formula & symmetry & method & volume [Å³ per atom] & lab value \\
\hline
strontium oxide & P6$_3$/mmc, no. 194 & r2SCAN meta-GGA & 17.1 & SrO (Fm-3m): volume = 14.99 Å³/atom (diffraction) \\
Hf4MoC5 & I4/m & r2SCAN meta-GGA & 12.0 & - \\
ZnCdCa$_3$As$_2$S$_2$ & P2$_1$/m, no. 11 & r2SCAN+rVV10 & 22.6 & - \\
AlScAs$_2$ & I$\bar{4}$2d, no. 122 & HSE06+D3 & 24.5 & - \\
lanthanum arsenide & F$\bar{4}$3m, no. 216 & r2SCANh & 39.3 & LaAs (Fm-3m): volume = 29.09 Å³/atom (diffraction) \\
CaBe8N6 & I4/mmm & r2SCAN meta-GGA & 8.6 & - \\
Hf$_9$Li$_3$N$_{11}$ & P2/m, no. 10 & r2SCAN meta-GGA & 11.1 & - \\
NiBa$_4$O$_5$ & Immm, no. 71 & r2SCAN meta-GGA & 18.4 & - \\